DFT results

We ran DFT (r2SCAN) on MoNiSi4 [C2/m] and found that its DOS near E_F (about ±0.4 eV) is 0.268 states/eV per atom.
When TaHfSe4 [P-6m2, hexagonal] is calculated with DFT (PBE), the DOS near E_F (about ±0.4 eV) is 0.463 states/eV per atom.
We ran WC on ordered Ba0.5Sr0.5 [Pm-3m, cubic] and found that its DOS near E_F (about ±0.4 eV) is 1.510 states/eV per atom.
We ran DFT (PBEsol) on Sb substituting for S (next to 2 Mo and 1 Re) in MoReS2Te2 [Imm2] (6.25% Sb) and found that its DOS near E_F (about ±0.4 eV) is 0.417 states/eV per atom.
When a cadmium dopant on a silver site (site 1 of 3) in Ag3Cu3Sn2 [Pm, monoclinic] (Cd doping level: 16.7%) is calculated with TPSS, the DOS near E_F (about ±0.4 eV) is 0.250 states/eV per atom.
We ran DFT (PBEsol) on a neutral silver antisite on the tin site (site 1 of 2) in AgCu3Ni2Sn2 [Pm, monoclinic] (supercell size: 32 atoms) and found that its DOS near E_F (about ±0.4 eV) is 0.455 states/eV per atom.
We ran DFT (PBE) on CaPt3O4 [Pm-3n] and found that its DOS near E_F (about ±0.4 eV) is 0.208 states/eV per atom.
When a mercury dopant on an aluminum site in A15 Mo3Al [Pm-3n, cubic] (site fraction 1/8) is calculated with DFT (PBE), the DOS near E_F (about ±0.4 eV) is 0.446 states/eV per atom.
When InGeSbTe4 [R3m, rhombohedral] is calculated with r2SCAN+rVV10, the DOS near E_F (about ±0.4 eV) is 0.261 states/eV per atom.
When a sulfur dopant on a carbon site in NbC [I4/mmm, tetragonal] (6.25% S doping, +1.6% biaxial strain in the (001) plane) is calculated with DFT (PBEsol), the DOS near E_F (about ±0.4 eV) is 0.338 states/eV per atom.
We ran DFT (r2SCAN) on LaAlGe [I4_1md, tetragonal] and found that its DOS near E_F (about ±0.4 eV) is 0.268 states/eV per atom.
When the neutral oxygen vacancy (site 2 of 3) in RuIr3O8 [Cmmm, orthorhombic] (supercell size: 24 atoms) is calculated with DFT (PBEsol), the DOS near E_F (about ±0.4 eV) is 0.493 states/eV per atom.
When a neutral selenium antisite on the copper site in CuZnSe2 [R3m, rhombohedral] (supercell size: 28 atoms) is calculated with DFT (PBEsol), the DOS near E_F (about ±0.4 eV) is 0.373 states/eV per atom.
Experimentally, BaFe2Se3 (Pnma) has an ordered moment of 2.8 μB (orthorhombic Pnma, powder, for Fe, neutron scattering). When BaFe2Se3 [Pnma, orthorhombic] is calculated with DFT (PBEsol) (remark: not the ground state), the DOS near E_F (about ±0.4 eV) is 0.798 states/eV per atom, the spin polarization ratio near the Fermi energy is -6.81 % and the largest atomic spin magnetic moment is 2.414 μ_B.
We ran DFT (PBE) on TaMoCo6 [P4/mmm] and found that its DOS near E_F (about ±0.4 eV) is 0.908 states/eV per atom.
When a germanium dopant on a boron site (next to 4 N) in B4N3As [Pmm2, orthorhombic] (Ge doping level: 6.25%) is calculated with DFT-LDA (remark: doubtful), the DOS near E_F (about ±0.4 eV) is 0.065 states/eV per atom.
We ran DFT (r2SCAN) on a neutral tantalum antisite on the tungsten site in TaW2C3 [P-6m2, hexagonal] (supercell size: 24 atoms) and found that its DOS near E_F (about ±0.4 eV) is 0.416 states/eV per atom.
When gamma-Ta5Si3 is calculated with DFT (PBE), the DOS near E_F (about ±0.4 eV) is 0.629 states/eV per atom.
We ran BLYP on a zinc dopant on a cadmium site in Ag5CdSn2 [Pmm2, orthorhombic] (site fraction 1/4) and found that its DOS near E_F (about ±0.4 eV) is 0.270 states/eV per atom.
We ran DFT (r2SCAN) on a bismuth dopant on a tin site in ordered Si0.5Ge0.25Sn0.25 [R3m, rhombohedral] (site fraction 1/7) and found that its DOS near E_F (about ±0.4 eV) is 0.170 states/eV per atom.
When an antimony dopant on a germanium site in ordered Sn0.5Ge0.5 [P-3m1, trigonal] (site fraction 1/18) is calculated with DFT (PBEsol), the DOS near E_F (about ±0.4 eV) is 0.268 states/eV per atom.
We ran DFT (PBEsol) on a neutral Ga vacancy (11-fold site) in Pt2Ga3 [P-3m1] (30-atom cell) and found that its DOS near E_F (about ±0.4 eV) is 0.270 states/eV per atom.
We ran DFT-LDA on a zinc dopant on an aluminum site in Ni2AlAs [Pmn2_1, orthorhombic] ((001) biaxial strain ε_∥ = -0.8% (ordered-cell indexing), 25% Zn) and found that its DOS near E_F (about ±0.4 eV) is 0.381 states/eV per atom.
We ran GFN1-xTB (tight binding) on the neutral germanium vacancy (site 2 of 2) in Si3CGe2 [P3m1, trigonal] (supercell size: 24 atoms) and found that its DOS near E_F (about ±0.4 eV) is 0.235 states/eV per atom.